First-principles data

Al3InO10Si2 (No. 34) (keeping the Al3GaSi2O10 lattice) was studied in r²SCAN, where its softest optical mode frequency at q = 0 (negative if unstable) equals 45.33 cm⁻¹, its average electronic part of the relative permittivity equals 2.779 and its directionally averaged long-wavelength refractive index equals 1.667.
changchengite (BiIrS) was studied in PET-OMAD-S (machine-learned potential), where its longitudinal sound speed in the polycrystalline material equals 4.416 km/s, its transverse acoustic velocity v_T in polycrystalline form equals 2.506 km/s and its Debye temperature from elastic constants equals 309.8 K.
Within PBEsol, In5AlP4Sb2 (P3m1) (remark: without LO-TO splitting) is found to have a highest-frequency Γ mode without LO–TO splitting of 404 cm⁻¹.
Within HSE06, S4Sc2Ti (No. 65) is found to have a calculated E_gap of 0.00 eV.
Within r²SCAN, HgSe3Zn2 (No. 24) (remark: without LO-TO splitting) is found to have a highest-frequency Γ mode without LO–TO splitting of 217 cm⁻¹.
Within HSE06, AgBr2Rb3 (No. 139) is found to have an average volume per atom of 45.1 Å³ per atom.
Within PBEsol, F2HTl (No. 166) is found to have a Debye temperature from elastic constants of 102.4 K.
AcCuO6Te (No. 149) was studied in AM05, where its total magnetic moment per atom equals 0.22 μ_B/atom.
Within r²SCAN, t-zirconia (+2% axial strain in the [100] direction) is found to have an average volume per atom of 11.4 Å³ per atom. Experimentally, unstrained ZrO2 (P42/nmc) has a volume of 11.13 Å³/atom (diffraction).
AuLa2Pt (No. 160) was studied in PBEsol, where its elastic stiffness c13 equals 59.60 GPa, its elastic stiffness c33 equals 102.4 GPa, its elastic stiffness c44 equals 29.84 GPa, its polarization-averaged intraband plasma energy equals 3.123 eV, its bare in-plane plasma frequency ω_p,ab equals 3.230 eV and its ω_p ∥ c equals 2.897 eV.
Within DD-RSH-CAM, zinc telluride (No. 216) (biaxially strained by -0.5% in the (001) plane) is found to have a calculated E_gap of 2.62 eV. In the lab, unstrained ZnTe (F-43m) shows a band gap of 2.26 eV.
Co2P2O7 (C2/m) was studied in SCAN+rVV10, where its calculated E_gap equals 1.73 eV.